Calculated properties

SnSeTe (No. 156) was studied in DFT-LDA, where its density of states N(E) averaged over approximately E_F ± 0.2 eV equals 0.500 states/eV per atom and its Fermi velocity averaged over the Fermi surface equals 8.004 10⁵ m/s. Within DFT (PBEsol), Ga2Al2N3As (No. 6) (-1% uniaxial strain along [100]) is found to have a density of states N(E) averaged over approximately E_F ± 0.2 eV of 0.047 states/eV per atom, an E_strained − E_unstrained of 0.914 meV per atom and a tension-positive uniaxial stress of -2.216 GPa. Within PBE+SOC, fcc Ru is found to have a density of states N(E) averaged over approximately E_F ± 0.2 eV of 1.112 states/eV per atom and a Fermi velocity averaged over the Fermi surface of 6.565 10⁵ m/s. Within DFT (PBEsol), Au2PbPAs (No. 38) (on the lattice of Au2PbPSb) is found to have a density of states N(E) averaged over approximately E_F ± 0.2 eV of 0.415 states/eV per atom. Within PW91, SiSn (No. 221) (remark: doubtful) is found to have a density of states N(E) averaged over approximately E_F ± 0.2 eV of 0.560 states/eV per atom. Within GFN1-xTB (tight binding), Si5C3Ge2 (No. 119) is found to have a density of states N(E) averaged over approximately E_F ± 0.2 eV of 0.101 states/eV per atom. Within DFT (PBEsol), PbSnCdTe3 (No. 107) is found to have a density of states N(E) averaged over approximately E_F ± 0.2 eV of 0.165 states/eV per atom. Within r2SCAN meta-GGA, ReSTe (No. 187) is found to have a density of states N(E) averaged over approximately E_F ± 0.2 eV of 0.813 states/eV per atom. Within r2SCAN meta-GGA, LuYSn6 (No. 123) is found to have a density of states N(E) averaged over approximately E_F ± 0.2 eV of 0.480 states/eV per atom. Within DFT (PBE), CuBiS2 (No. 156) (at 4 GPa) is found to have a density of states N(E) averaged over approximately E_F ± 0.2 eV of 0.574 states/eV per atom and a Fermi velocity averaged over the Fermi surface of 4.173 10⁵ m/s. Pb2Si3C4Ge (P3m1) (-0.75% biaxial strain in the (0001) plane) was studied in rev-vdW-DF2, where its density of states N(E) averaged over approximately E_F ± 0.2 eV equals 0.151 states/eV per atom, its E_strained − E_unstrained equals 1.899 meV per atom and its average in-plane stress (tensile positive) equals -2.620 GPa. BaSrO2 (No. 166) was studied in PBE+D3(BJ), where its density of states N(E) averaged over approximately E_F ± 0.2 eV equals 0.727 states/eV per atom and its Fermi velocity averaged over the Fermi surface equals 1.770 10⁵ m/s. TaWRu2 (No. 47) was studied in PW91, where its density of states N(E) averaged over approximately E_F ± 0.2 eV equals 1.098 states/eV per atom and its Fermi velocity averaged over the Fermi surface equals 4.119 10⁵ m/s. Within DFT (PBE), Li2MnCoP2 (No. 115) (+1% biaxial strain in the (001) plane) is found to have a density of states N(E) averaged over approximately E_F ± 0.2 eV of 0.529 states/eV per atom, an E_strained − E_unstrained of 1.511 meV per atom and an average in-plane stress (tensile positive) of 1.755 GPa. delafossite PrCuO2 was studied in TPSS, where its density of states N(E) averaged over approximately E_F ± 0.2 eV equals 1.114 states/eV per atom, its Fermi velocity averaged over the Fermi surface equals 0.559 10⁵ m/s, its electron spin polarization in an energy window around E_F equals 100 % and its maximum local spin moment equals 1.904 μB. Ni4SiGe3 (Pm) (+3% biaxial strain in the (100) plane) was studied in DFT (PBE), where its density of states N(E) averaged over approximately E_F ± 0.2 eV equals 0.346 states/eV per atom and its average in-plane stress (tensile positive) equals 4.059 GPa. Within DFT (PBE), Ti2V2Si3Ge (Pmmm) is found to have a density of states N(E) averaged over approximately E_F ± 0.2 eV of 0.663 states/eV per atom. Within DFT-LDA, Cu2CdSnO4 (No. 164) (remark: doubtful: the average over energy may be far from the value at the Fermi level itself, and can even change the other way) is found to have a density of states N(E) averaged over approximately E_F ± 0.2 eV of 0.479 states/eV per atom. Within optB88-vdW, LiPd2Sn (No. 225) is found to have a density of states N(E) averaged over approximately E_F ± 0.2 eV of 0.408 states/eV per atom and a Fermi velocity averaged over the Fermi surface of 8.532 10⁵ m/s. Within DFT (PBE), Zr3CN (No. 148) (-1.6% uniaxial strain along [0001]) is found to have a density of states N(E) averaged over approximately E_F ± 0.2 eV of 0.736 states/eV per atom. Within RPBE, SrMnCoAs2 (No. 119) (-1.6% biaxial strain in the (001) plane) (remark: doubtful) is found to have a density of states N(E) averaged over approximately E_F ± 0.2 eV of 0.668 states/eV per atom, an electron spin polarization in an energy window around E_F of -23.97 % and a maximum local spin moment of 2.216 μB. Nb2S5 (No. 10) (at 4 GPa) was studied in DFT (PBEsol), where its density of states N(E) averaged over approximately E_F ± 0.2 eV equals 0.529 states/eV per atom and its enthalpy difference with respect to the I4/mmm structure equals -403.1 meV per atom. Within WC, BaCrSb2 (I4/mmm) (at 3 GPa) is found to have a density of states N(E) averaged over approximately E_F ± 0.2 eV of 0.688 states/eV per atom and a maximum local spin moment of 3.378 μB. CuIn2SnO6 (No. 187) (+1% biaxial strain in the (0001) plane) was studied in DFT (PBEsol), where its density of states N(E) averaged over approximately E_F ± 0.2 eV equals 0.238 states/eV per atom, its electron spin polarization in an energy window around E_F equals 60.94 %, its maximum local spin moment equals 0.523 μB, its E_strained − E_unstrained equals 1.717 meV per atom and its average in-plane stress (tensile positive) equals 2.393 GPa. When unstrained SrRuO3 (Pnma) is measured, the ordered moment is 1.4 μB (for Ru, neutron powder diffraction). Within r2SCAN meta-GGA, tetragonal perovskite SrRuO3 (No. 140) (+1.2% uniaxial strain along [100]) is found to have a density of states N(E) averaged over approximately E_F ± 0.2 eV of 0.252 states/eV per atom, an electron spin polarization in an energy window around E_F of -86.17 %, a maximum local spin moment of 1.431 μB, an E_strained − E_unstrained of 1.049 meV per atom and a tension-positive uniaxial stress of 2.387 GPa. ZnNiSb2 (P-3m1) was studied in DFT (PBE), where its density of states N(E) averaged over approximately E_F ± 0.2 eV equals 0.412 states/eV per atom and its Fermi velocity averaged over the Fermi surface equals 5.858 10⁵ m/s. Within optB88-vdW, PtAu (R-3m) (-0.8% biaxial strain in the (0001) plane) is found to have a density of states N(E) averaged over approximately E_F ± 0.2 eV of 0.548 states/eV per atom and a Fermi velocity averaged over the Fermi surface of 6.695 10⁵ m/s. As measured, CrN (Fm-3m) has an ordered moment of 2.4 μB (for Cr, in the orthorhombic phase below the Néel point, by neutron diffraction). cubic CrN was studied in DFT (PBE) (remark: not the ground state), where its density of states N(E) averaged over approximately E_F ± 0.2 eV equals 1.028 states/eV per atom, its Fermi velocity averaged over the Fermi surface equals 2.221 10⁵ m/s, its electron spin polarization in an energy window around E_F equals 75.57 % and its maximum local spin moment equals 2.564 μB. NaSrTa2O6 (No. 65) (-2% biaxial strain in the (001) plane) was studied in DFT (PBEsol), where its density of states N(E) averaged over approximately E_F ± 0.2 eV equals 0.169 states/eV per atom, its E_strained − E_unstrained equals 9.118 meV per atom and its average in-plane stress (tensile positive) equals -5.984 GPa. Within SCAN, ZnCdO2 (No. 123) (remark: doubtful) is found to have a density of states N(E) averaged over approximately E_F ± 0.2 eV of 0.020 states/eV per atom. Pb4GeSn3 (P2) was studied in LAK, where its density of states N(E) averaged over approximately E_F ± 0.2 eV equals 0.141 states/eV per atom. RuNiCu3 (No. 107) (-0.8% biaxial strain in the (110) plane) was studied in DFT-LDA, where its density of states N(E) averaged over approximately E_F ± 0.2 eV equals 0.980 states/eV per atom.